| compound | symmetry | case | method | remark | result | measured |
|---|---|---|---|---|---|---|
| trigonal SrZn2N2 | P-3m1, trigonal | (11-20)-oriented surface, 5.4 Å film | DFT (r2SCAN) | - | ionization potential 3.4 eV | - |
| tetragonal TaTe4 | P4/mcc, tetragonal | (100)-oriented surface, 13.2 Å film | DFT-PBE | - | workfunction 4.8 eV | - |
| trigonal GaAl2As2P | P3m1, trigonal | (11-20)-oriented surface, 4.0 Å film | DFT-PBEsol | - | specific surface energy 0.7 J m-2 | - |
| tungstenite (WS2) | P63/mmc, hexagonal | - | PET-OMAD-S+D3(BJ) (machine-learned potential) | - | atomic volume 17 A^3/atom | volume = 17.68 Å³/atom (diffraction) |
| TiVC2 | R-3m | (10-10) surface, 5.2 Å film | DFT-PBE | - | workfunction 4.1 eV | - |
| trigonal Mg2SiO4 | P-3m1, trigonal | - | PBE+D3(BJ) | - | calculated max. energy gap near EF 4.832 eV; calculated HOMO-LUMO energy gap ΔEHL 4.832 eV | Mg2SiO4 (forsterite, olivine, Pnma): band gap = 8.8 eV (approximate) |
| GaAlN2 | - | (11-20) surface slab, about 8 Å thick | DFT-PBEsol | - | length of lattice vector a 5.096 Å; lattice parameter b 5.449 Å; mean nearest-neighbour distance 1.861 Å; vertical distance between the top and bottom atoms 6.412 Å | - |
| monoclinic CoAg2Cu | C2/m, monoclinic | - | DFT-PBEsol | - | density of states within about 0.2 eV of the Fermi energy 0.927 states/eV per atom; mean magnitude of the group velocity on the Fermi surface 2.824 10⁵ m/s; spin polarization near the Fermi level -68.32 %; largest atomic spin magnetic moment 1.688 μB | - |
| WNb | - | (100) surface slab, about 10 Å thick, with Ni for the outermost Nb | optB88-vdW | - | density of states within about 0.2 eV of the Fermi energy 1.032 states/eV per atom | - |
| Bi3SbAs2Se3Te6 | - | isolated sheet | HSEsol | doubtful | EA 5.0 eV | - |
| hR6-CaSi2 | - | (11-20)-oriented surface, 5.8 Å film | RPBE | - | workfunction 3.3 eV | - |
| rutile GeO2 | - | (100)-oriented surface, 11.1 Å film | PBE+D3(BJ) | doubtful: it includes the strain energy of another functional's geometry | specific surface energy 1.2 J m-2 | - |
| cubic BaSrTi2O6 | Fm-3m, cubic | - | DFT-PBE | - | length of lattice vector a 7.976 Å; calculated density 5.455 g/cc; mean nearest-neighbour distance 2.159 Å; mean separation ⟨d⟩ between titanium and its 6 closest neighbors 1.994 Å | - |
| fcc Ag | - | (001)-oriented surface, 6.1 Å film | DFT (LDA) | doubtful: it includes the strain energy of another functional's geometry | specific surface energy 1.3 J m-2 | Ag (Fm-3m): mean surface energy = 1.14 J/m² |
| monoclinic SnPbSi4Ge6 | Cm, monoclinic | (010)-oriented surface, 6.1 Å film | DFT-PBE | doubtful: it includes the strain energy of another functional's geometry | specific surface energy 0.9 J m-2 | - |
| tetragonal Fe2CoPd | P4/mmm, tetragonal | (110)-oriented surface, 7.6 Å film | DFT-PBEsol | - | workfunction 4.8 eV | - |
| CeSn3 | Pm-3m | (111) surface, 5.4 Å film | MACE-MPA-0 (machine-learned potential) | - | specific surface energy 0.7 J m-2 | - |
| TaPt3S2Se6 | Pm | neutral Pt vacancy (next to 2 S and 4 Se), 36-atom cell | PBE+rVV10L | - | density of states within about 0.4 eV of the Fermi energy 0.349 states/eV per atom | - |
| brucite MgH2O2 | P-3m1, trigonal | isolated sheet, 1 layer | PET-MAD-S 1.6+D3(BJ) (machine-learned potential) | - | energy of cleavage 0.6 J m-2 | - |
| wurtzite InN | - | (10-10)-oriented surface, 9.2 Å film | r2SCAN+rVV10 | - | calculated direct gap Eg,dir 0.461 eV | bulk InN (P63mc): band gap = 0.67 eV |
| tetragonal ZrNbCN | P4/mmm, tetragonal | (110)-oriented surface, 6.9 Å film | rSCAN | - | workfunction 3.0 eV | - |
| BeNi3Al2 | - | (010) film, about 12 Å thick ({110} on the underlying cubic axes) | DFT-PBE | - | length of lattice vector a 2.771 Å; lattice parameter b 4.017 Å; mean nearest-neighbour distance 2.351 Å; vertical distance between the top and bottom atoms 10.19 Å | - |
| trigonal InGa2P3 | P3m1, trigonal | - | DFT (LDA) | - | calculated max. energy gap near EF 0.758 eV; calculated HOMO-LUMO energy gap ΔEHL 0.758 eV | - |
| Ag2As2S3Te3 | Cm | - | PBE+rVV10L | - | calculated energy band gap 0.0 eV | - |
| monoclinic Zr2Ti3N5 | C2/m, monoclinic | (001)-oriented surface, 14.6 Å film | DFT-PBE | doubtful: it includes the strain energy of another functional's geometry | specific surface energy 1.8 J m-2 | - |
| InGa2SbBi2 | P3m1 | - | DFT (LDA) | - | density of states within about 0.4 eV of the Fermi energy 0.090 states/eV per atom | - |
| tetragonal RuFe2Ni | P4/mmm, tetragonal | (110)-oriented surface, 4.2 Å film | PET-OMat-S (machine-learned potential) | - | specific surface energy 2.1 J m-2 | - |
| trigonal CsRbCl2 | P-3m1, trigonal | (10-10)-oriented surface, 4.0 Å film | DFT-PBEsol | - | ionization potential 6.0 eV | - |
| Ta2NbCN2 | Amm2 | - | revPBE | - | density of states within about 0.4 eV of the Fermi energy 0.238 states/eV per atom | - |
| paraelectric CsH2PO4 | - | Ge_P, 1 in 4 | DFT-PBE | doubtful | substitution energy 4.3 eV | - |
| monoclinic VWSi4 | C2/m, monoclinic | (100)-oriented surface, 15.7 Å film | DFT-PBE | - | density of states within about 0.2 eV of the Fermi energy 0.577 states/eV per atom | - |
| rock-salt ZrC | Fm-3m, cubic | (001)-oriented surface, 14.1 Å film | DFT-PBE | - | density of states within about 0.2 eV of the Fermi energy 0.164 states/eV per atom | - |